Calculated properties

Within DFT (PBEsol), tetragonal ThCuNO (P4/nmm) is found to have a strong-absorption edge at α = 10 × 10⁴ cm⁻¹ of 2.497 eV, a R at 589 nm of 30.52 %, a refractive index at 589 nm of 3.446, an extinction coefficient k at 589 nm of 0.270, a refractive index at 193 nm of 2.184 and an extinction coefficient k at 193 nm of 2.093.
Within hybrid DFT (HSE06), orthorhombic Al₂SiO₅ (Cmcm) (lattice parameters set to Al₂TiO₅ values) is found to have a calculated band-gap energy of 6.5 eV. Measurements on unstrained Al2SiO5 (Pnma) find a band gap of 9.1 eV (single crystal, XPS valence edge plus core-level electron energy loss onset).